Computed values

Within SevenNet-0 (machine-learned potential), Sr<sub>3</sub>MgO (Pm-3m, no. 221) is found to have an average volume per atom of 29.5 Å3/atom.

Within DFT (PBEsol), PbSi<sub>3</sub>CGe<sub>3</sub> (Amm2, no. 38) is found to have an average volume per atom of 18.8 Å3/atom.

Within DFT (PBEsol), Cd<sub>2</sub>SeTe (Pmmn, no. 59) is found to have an average volume per atom of 24.6 Å3/atom.

Within HSE03, ScInS2 (R-3m) is found to have an average volume per atom of 22.8 Å3/atom.

Within PET-OMat-S (machine-learned potential), K<sub>2</sub>BeGeTe<sub>4</sub> (I-4, no. 82) (+1% biaxial strain parallel to (001)) is found to have an average volume per atom of 35.2 Å3/atom.

Within hybrid DFT (HSE06), In<sub>2</sub>Al<sub>2</sub>N<sub>3</sub>As (Cmm2, no. 35) (external pressure of 4.5 GPa) is found to have an average volume per atom of 14.9 Å3/atom.

Within r²SCAN+rVV10, HfTiCu (P4/mmm, no. 123) is found to have an average volume per atom of 16.7 Å3/atom.

Zr<sub>2</sub>HgI<sub>2</sub>Br<sub>2</sub> (C2/m, no. 12) was studied in DFT (r2SCAN), where its average volume per atom equals 33.4 Å3/atom.

magnesium molybdate (MgMoO<sub>4</sub>) (P2<sub>1</sub>/c, no. 14) was studied in r²SCAN+D3(BJ)-ATM, where its average volume per atom equals 26.5 Å3/atom. Experiment gives MgMoO4 (C2/m) a volume of 13.23 Å³/atom (293 K, diffraction).

MoCo2B4 (Immm) was studied in hybrid DFT (HSE06), where its average volume per atom equals 8.0 Å3/atom. In the lab, it shows a volume of 8.34 Å³/atom (diffraction).

Within DFT (r2SCAN), Mg<sub>2</sub>CdSe<sub>2</sub>Te (Cmc2<sub>1</sub>, no. 36) is found to have an average volume per atom of 29.2 Å3/atom.

Within DFT (LDA), Mg<sub>4</sub>Te<sub>3</sub>Se (P-43m, no. 215) is found to have an average volume per atom of 30.3 Å3/atom.

Na<sub>2</sub>HgS<sub>2</sub> (I4/mmm, no. 139) was studied in DFT (r2SCAN), where its average volume per atom equals 25.8 Å3/atom.

Fe2Co (I4/mmm) (at 16 GPa) was studied in DFT (r2SCAN), where its average volume per atom equals 10.7 Å3/atom.

CaRh<sub>3</sub>Ga<sub>2</sub> (P6/mmm, no. 191) was studied in hybrid DFT (HSE06), where its average volume per atom equals 17.1 Å3/atom.

La<sub>5</sub>YAu<sub>4</sub>Ag<sub>2</sub> (I4mm, no. 107) was studied in r²SCAN+SOC, where its average volume per atom equals 26.4 Å3/atom.